Simulation summary

Crystal & Space group & Case & Theory & Remark & Result & experiment \\
\hline
LuFeAl₂O₆ & R32, #155 & - & DFT-r2SCAN & not the ground state & maximum local spin moment 4.081 μB & - \\
ordered In₀.₄Al₀.₆N & R3̄m, #166 & +2.4% isotropic strain within the (0001) plane & DFT-PBE & - & CBM effective mass 0.18 m_e & - \\
MgSnO₂ & P4mm, #99 & - & PBEsol+D3 & - & CBM effective mass 0.58 m_e & - \\
MoFeCu₂ & Pmmm, #47 & - & DFT-PBEsol & - & volumetric mass density 9.449 g cm⁻³; avg. NN distance r_NN 2.417 Å; unit-cell parameter a 2.506 Å; lattice parameter b 3.996 Å; length of lattice vector c 4.894 Å; mean bond length between the Cu site and its 12 nearest neighbours 2.597 Å & - \\
Ta₃Mo₃N₄ & P4mm, #99 & - & DFT-PBE & - & N(E) within ~0.2 eV of E_F 0.335 states/eV per atom & - \\
CaCr₂Ge₂O₈ & P3̄c1, #165 & - & DFT-r2SCAN & - & total magnetic moment per atom 0.00 Bohr magnetons per atom & - \\
monoclinic ZrO₂ & - & -0.8% isotropic strain within the (010) plane & DFT-PBEsol & - & cell volume per atom 11.5 Å3/atom & unstrained ZrO2 (P21/c): volume 11.88 Å³/atom (diffraction) \\
NdIrAuSi₃ & P6̄m2, #187 & - & MACE-MPA-0 (machine-learned potential) & without LO-TO splitting & highest-frequency Γ mode without LO–TO splitting 331 1/cm & - \\
ordered InGa₀.₅Al₀.₅O₃ & Cm, #8 & uniaxially strained by +0.75% along [010] & MACE-MPA-0 (machine-learned potential) & - & strain energy 0.379 meV/atom; uniaxial stress (tension positive) 1.315 GPa & - \\
KPS3 & C2/m & - & DFT-PBE & without LO-TO splitting & highest-frequency Γ mode without LO–TO splitting 640 1/cm & - \\
tetragonal zircon BiVO4 & I41/amd & +2.4% uniaxial strain along [110], other dimensions held & GLLB-SC & - & hole conductivity effective mass (directional harmonic mean) 0.992 m_e & - \\
full-Heusler VFe₂Al & - & +1% isotropic strain within the (110) plane & SevenNet-l3i5 (machine-learned potential) & - & lowest Γ-point phonon frequency excluding acoustic modes (imaginary reported as negative) 198.0 1/cm & - \\
Sr₂BiNbO₆ & P4/mmm, #123 & - & DFT-PBEsol & without LO-TO splitting & highest-frequency Γ mode without LO–TO splitting 727 1/cm & - \\
ordered Mg₀.₂₅Zn₀.₇₅O & P3m1, #156 & uniaxially strained by -1% along [0001] & DFT-PBEsol & - & mean strain normal to the load axis 0.323 % & - \\
Sn₂GeS₆ & - & free-standing 2D crystal & DFT-PBE & - & E_vac − E_VBM 6.69 eV & - \\
ordered In₀.₅Ga₀.₅S₀.₅Se₀.₅ & R3m, #160 & - & MACE-MPA-0+D3(BJ) (machine-learned potential) & - & lowest Γ-point phonon frequency excluding acoustic modes (imaginary reported as negative) 54.56 1/cm & - \\